Calculated properties

[SevenNet-0 (machine-learned potential)] SnGe3 in R3m, (11-20) surface, 4.2 Å film, hydrogen-capped: surface energy relative to the bulk and H2 molecules = 0.099 J/m²
[GGA-PBEsol] Mg3SSeTe in P3m1, Al substituting for Mg (next to 1 S and 3 Se), 1 in 12: lattice constant a = 4.247 Å, lattice constant c = 10.37 Å, mean distance from the doped site to its 4 nearest neighbours = 2.430 Å, change in volume per atom = -0.328 %
[PET-OMat-S+D3(BJ) (machine-learned potential)] gallium(II) selenide (GaSe) in Cm: volume = 24.5 Å³ per atom; vs measured: GaSe (P63/mmc): volume 24.24 Å³/atom (diffraction)
[GFN1-xTB (tight binding)] diamond-cubic Ge in Fd-3m, P substituting for Ge, 1.85% P: calculated gap between filled and empty levels = 0.000 eV
[GGA-PBEsol] ordered AlP0.4As0.6 in R3m, neutral missing P atom (VP) (site 2 of 2), 40-atom host supercell, chemical potentials taken from the elemental phases: formation energy = 3.85 eV
[GGA-PBEsol] YSi2TaO8 in I-4: mean electronic relative permittivity = 4.585, long-wavelength refractive index (mean over directions) = 2.141, birefringence (extraordinary less ordinary index) = -0.040
[GGA-PBE] (110)-oriented tetragonal molybdenum monoboride surface, 6.6-Å-thick slab (remark: doubtful: it includes the strain energy of another functional's geometry): surface energy = 2.74 J/m²
[rSCAN] Ga6Te2Se3S, 2D form: electron affinity = 3.96 eV
[LDA] aluminum antimonide (AlSb) in I-4m2, substitutional Sn on the Al site (SnAl), -1.5% equibiaxial strain parallel to (001), Sn doping level 6.25%: calculated widest gap near the Fermi level = 0.619 eV, calculated gap between filled and empty levels = 0.000 eV; vs measured: undoped AlSb (F-43m): band gap 1.62 eV (300 K)
[r2SCAN+D3(BJ)] HfMoS4 in Cm (remark: doubtful): density of states within about 0.4 eV of the Fermi level = 0.136 states/eV per atom
[GGA-PBEsol] thortveitite-type scandium disilicate, substitutional Mg on the Sc site (MgSc), with 25% magnesium: net spin moment of the cell = 0.999 μB, largest spin moment on one atom = 0.151 μB
[GGA-PBE] GeSe2 in I-42d, (110) surface, 8.5 Å film: mean distance to the nearest neighbour = 2.318 Å, distance between the film's outermost nuclei = 8.713 Å, shortest distance between two atoms = 2.178 Å
[PET-OMat-S (machine-learned potential)] zinc-blende cadmium(II) sulfide in F-43m: shear modulus (Hill average) = 18.52 GPa, Young's modulus (Hill average) = 49.81 GPa, elastic constant C11 = 67.72 GPa, elastic constant C12 = 46.35 GPa, elastic constant C44 = 26.77 GPa, Poisson's ratio (Hill average) = 0.345; vs measured: CdS (P63mc): shear modulus 15 GPa, Young's modulus 45 GPa; CdS (hexagonal, P63mc): Poisson's ratio 0.38 (293 K, polycrystal average from single-crystal data)
[optB88-vdW] boron nitride (BN) in Fmm2, 2D form, 2-layer-thick film: ionization energy = 6.01 eV
[MACE-MPA-0 (machine-learned potential)] InGa2P3 in I-4m2, substitutional Si on the Ga site (SiGa), substituted fraction x = 1/10: substitution energy = 0.86 eV
[GGA-PBE] chalcopyrite cadmium germanium phosphide in I-42d: hole mass (harmonic mean over directions) = 0.128 m_e